Computed values

[LC-ωPBE] SrS2 (Immm): calculated band-gap energy = 6.92 eV [experiment: SrS2 (C2/c): band gap 2.47 eV (nanostructure, diffuse reflectance)]
[WC] PbF3 (Fm-3m): calculated band-gap energy = 2.26 eV
[HSE06+D3(BJ)] WMoSSe3 (P3m1): calculated band-gap energy = 1.10 eV
[PBE0-1/3] KCaSb (P6_3/mmc): calculated band-gap energy = 1.98 eV
[hybrid DFT (HSE06)] MoGeSi (C2/m): calculated band-gap energy = 0.00 eV
[r2SCAN+SOC] PdNi2Ga (P4/mmm): calculated band-gap energy = 0.00 eV
[hybrid DFT (HSE06)] KI2 (P-1): calculated band-gap energy = 2.42 eV
[BLYP] Mg4HgSTe4 (R3m): calculated band-gap energy = 0.74 eV
[DD-r2SCANH] CaGaAlSe4 (Cmcm): calculated band-gap energy = 2.53 eV
[hybrid DFT (HSE06)] two-layer pseudowollastonite (CaSiO3), ε_biax = +2% in the (001) plane, all other strains zero: calculated band-gap energy = 6.33 eV
[rVV10] ordered Mg0.4Zn0.6O (R3m): calculated band-gap energy = 1.26 eV [experiment: Mg0.4Zn0.6O (alloy, wurtzite, P63mc): optical gap 4.35 eV (film, 298 K, direct-gap plot, excitonic edge, barrier layer, optical transmittance)]
[hybrid DFT (HSE06)] GaVO4 (Cmcm), fixed AlVO4 cell: calculated band-gap energy = 4.84 eV
[DFT (r2SCAN)] TiNb2Ga (P4_2/mmc): calculated band-gap energy = 0.00 eV
[hybrid DFT (HSE06)] V5Mo3 (P4/mmm): calculated band-gap energy = 0.00 eV
[HISS] Ti6NbAlC4 (P-6m2): calculated band-gap energy = 0.00 eV
[DFT (LDA)] HgBe3S2Te2 (P3m1) (remark: doubtful: it relaxed to a cell whose proportions differ from the given one's by over 8%): calculated band-gap energy = 0.00 eV
[r2SCAN0] Ag3Al2GaSe6 (C2): calculated band-gap energy = 2.49 eV
[hybrid DFT (HSE06)] Ti2Ni2GeSi (R3m), fixed Ti2Pt2GeSi cell: calculated band-gap energy = 0.73 eV
[revM11] orthorhombic V2O5 (Pmmn), strained +0.75% in shear between [010] and [100]: calculated band-gap energy = 9.19 eV [experiment: unstrained V2O5 (Pmmn): band gap 2.23 eV]
[r2SCAN+D3(BJ)] ordered Hf0.25Zr0.75N (Pm-3m): calculated band-gap energy = 0.00 eV
[DFT (r2SCAN)] TaNi2Cu (I-4m2), fixed ZrNi2Cu cell: calculated band-gap energy = 0.00 eV
[rVV10] HfSe2Cl2 (P-1): calculated band-gap energy = 1.29 eV
[AM05] tetragonal SrCuO2, uniaxial strain ∥ [110]: +3.6%: calculated band-gap energy = 0.00 eV [experiment: unstrained SrCuO2 (phase not stated): optical gap 1.8 eV (charge-transfer gap)]
[DD-PBE0+SOC] ordered GaTe0.5S0.5 (C2/m): calculated band-gap energy = 1.36 eV